According to DFT-PBEsol, mercury silver aluminum sulfide (Hg2AgAlS4) (I-42m, No. 121) has a mass per unit volume of 5.998 g/cm^3, a mean NN distance of 2.369 angstrom, a lattice constant a of 5.756 angstrom, a c lattice constant of 11.10 angstrom and an average distance from the Hg site to its 4 nearest neighbors of 2.544 angstrom. According to DFT (r2SCAN), CdZnGeSiAs4 (I-4, No. 82) has a mass per unit volume of 5.149 g/cm^3, a mean NN distance of 2.436 angstrom, a lattice constant a of 5.637 angstrom, a c lattice constant of 11.74 angstrom, an average distance from Zn to its 4 nearest neighbors of 2.436 angstrom and an average distance from Cd to its 4 nearest neighbors of 2.588 angstrom. At the DFT (r2SCAN) level, potassium scandium sulfide (KScS2) (R-3m, No. 166) shows a mass per unit volume of 2.668 g/cm^3, a mean NN distance of 2.749 angstrom, a lattice constant a of 3.830 angstrom, a c lattice constant of 21.77 angstrom and an average distance from the Sc site to its 6 nearest neighbors of 2.619 angstrom. In the lab, KScS2 (R-3m) shows a = 3.811, c = 21.719 Å (292 K, diffraction). According to DFT (r2SCAN), ZnCu2GeSe3Te (Cm, No. 8) has a mass per unit volume of 5.666 g/cm^3, a mean NN distance of 2.429 angstrom, a lattice constant a of 8.085 angstrom, a unit cell dimension b of 8.019 angstrom, a c lattice constant of 6.959 angstrom and a conventional unit-cell parameter β of 125.1 °.